First-principles data

| Crystal | Space group | Case | lab value | Functional | Remark | Result |
|---|---|---|---|---|---|---|
| blue gold (In2Au) | - | - | - | LDA+SOC | doubtful | density of states within about 0.4 eV of the Fermi energy 0.317 states/eV per atom |
| ordered GaTe0.5Se0.5 | No. 186 | - | GaTe0.5Se0.5 (alloy, monoclinic, C2/m): band gap 1.8 eV (nanostructure, photoluminescence) | HSE06+D3 | - | calculated smallest direct gap 1.314 eV; hole conductivity effective mass (directional harmonic mean) 0.318 mₑ |
| In5Pt11 | No. 10 | neutral V_Pt defect (site 1 of 7), 32-atom cell, Pt-rich growth conditions | - | SevenNet-0 (machine-learned potential) | - | formation energy E_f 0.88 eV |
| ordered Hf0.5Ti0.5Al2 | No. 216 | neutral V_Ti defect, supercell size: 48 atoms, reference: pure elements | - | AM05 | doubtful: it includes the strain energy of another functional's geometry | formation energy E_f 3.03 eV |
| BiZnSrF | No. 129 | Ge_Bi defect, on 1 of 8 sublattice sites | - | r2SCAN+rVV10+SOC | - | substitution energy -0.20 eV |
| Fe3V2Ta | No. 123 | neutral Vac_Ta defect, supercell size: 24 atoms, reference: pure elements | - | GGA-PBEsol | doubtful: the cells may be in different spin or electronic states, so their differences needn't come from the stated change | formation energy E_f 3.45 eV |
| Zn2CuAg(100) surface | No. 119 | t_film = 3.7 Å | - | LDA | doubtful | density of states within about 0.2 eV of the Fermi energy 0.457 states/eV per atom |
| AlNiSc | No. 157 | - | - | r2SCAN+SOC | - | density of states within about 0.4 eV of the Fermi energy 0.674 states/eV per atom |
| CoRh4V4 | No. 139 | - | - | MACE-MPA-0 (machine-learned potential) | - | K_0 197 GPa |
| CaSrBa2O4 | No. 10 | neutral V_Ba defect (site 1 of 2), 32 atoms/cell | - | HSE | - | calculated largest spacing between adjacent energy levels near the Fermi level 2.878 eV; calculated gap between the highest occupied and lowest unoccupied levels 1.127 eV; total magnetic moment per cell 2 Bohr magnetons; maximum spin magnetic moment on a single atom 0.494 Bohr magnetons |
| HgAg2GeS2Se2 | No. 42 | - | - | GGA-PBEsol | without LO-TO splitting | maximum zone-center phonon frequency (no LO-TO splitting) 337 cm-1 |
| PtInAgO4 | No. 74 | Ni_Ag defect, on 1 of 4 sublattice sites | - | HSE | doubtful: the moment doesn't fit the electron count, so bands are partly filled on this k-mesh | calculated largest spacing between adjacent energy levels near the Fermi level 1.416 eV; calculated gap between the highest occupied and lowest unoccupied levels 0.000 eV; total magnetic moment per cell 1.667 Bohr magnetons; maximum spin magnetic moment on a single atom 1.708 Bohr magnetons |
| In2MgSr3(110) surface | No. 123 | t_film = 5.7 Å | - | N12 | - | vacuum work function 2.42 eV |
| Al3NiRu4Ge2 | No. 12 | - | - | HSE | - | calculated E_gap 0.00 eV |
| Tl2O2ClBr | No. 25 | two-dimensional structure, layer number N = 1 | - | HSE06+D3 | - | calculated E_gap 2.10 eV |
| MgAsSe3 | No. 148 | - | - | PBEsol+D3 | - | atomic volume 23.9 Å³/atom |
| Sc2Pt3Sn | P-3m1 | - | - | r²SCAN | - | cell parameter a 4.622 Å; cell parameter along the c axis 11.55 Å; mass density 12.34 g cm⁻³; average nearest-neighbor distance ⟨d_NN⟩ 2.786 Å; separation of the closest pair of atoms 2.782 Å |
| AlMn | No. 221 | - | AlMn (τ, P4/mmm): ordered moment 1.94 μB (for Mn) | GGA-PBEsol | - | density of states within about 0.4 eV of the Fermi energy 0.984 states/eV per atom; spin polarization near the Fermi level -76.20 %; maximum spin magnetic moment on a single atom 1.853 Bohr magnetons |
| AlPt5 | No. 123 | neutral V_Pt defect (site 2 of 3), 54 atoms/cell | - | r2SCAN+SOC | - | density of states within about 0.4 eV of the Fermi energy 0.878 states/eV per atom |
| K2HSBr | P21/m | Ba substituting for K (7-fold site), 1 in 12 | - | GGA-PBEsol | doubtful: the moment doesn't fit the electron count, so bands are partly filled on this k-mesh | total magnetic moment per cell 0.889 Bohr magnetons; maximum spin magnetic moment on a single atom 0.074 Bohr magnetons |
| LiTiSi2O6 | C2/c | (001) surface, 9.9 Å film | - | r²SCAN | - | ionisation energy 5.84 eV |
| CsSiTe3 | Cc | - | - | r²SCAN | - | cell parameter a 8.556 Å; unit-cell edge length b 14.15 Å; cell parameter along the c axis 13.59 Å |
| PbLi2GeS3Se | No. 8 | neutral Se_Pb defect, supercell size: 32 atoms, reference: pure elements | - | LDA | doubtful: it includes the strain energy of another functional's geometry | formation energy E_f 2.21 eV |
| YScInN3 | P4/nmm | (100) surface, 9.9 Å film | - | GGA-PBEsol | - | surface energy per unit area 2.04 J m-2 |
| Sn2BaO3 | No. 15 | - | - | HISS+SOC | - | calculated smallest direct gap 2.530 eV; hole conductivity effective mass (directional harmonic mean) 0.713 mₑ |
| CoTi4Zr | No. 123 | - | - | HSE | - | total magnetic moment per atom 0.07 Bohr magnetons per atom |
| ThCaRb2Se4 | No. 10 | neutral V_Th defect, supercell size: 32 atoms, reference: pure elements | - | r²SCAN | - | formation energy E_f 10.98 eV |
| PtCo3Rh | - | (11-20) surface slab, thickness: approx. 8 Å | - | HSE | - | total magnetic moment per atom 1.52 Bohr magnetons per atom |
| In2AlSb3 | Imm2 | (010) surface, 6.8 Å film | - | r²SCAN | - | CBM depth below vacuum 4.41 eV |
| SbBO3 | - | sheet | - | HSE | - | cell parameter a 4.781 Å; unit-cell edge length b 4.808 Å; vertical height h between the lowest and highest atoms 3.673 Å |
| Mn2ZnC | P63/mmc | - | - | LDA | doubtful: it includes the strain energy of another functional's geometry | enthalpy of formation -0.03 eV/atom |
| SrY2Al9 | R-3m | neutral Y interstitial, 48-atom cell, from the pure elements | - | HSE | doubtful: it includes the strain energy of another functional's geometry | formation energy E_f 3.19 eV |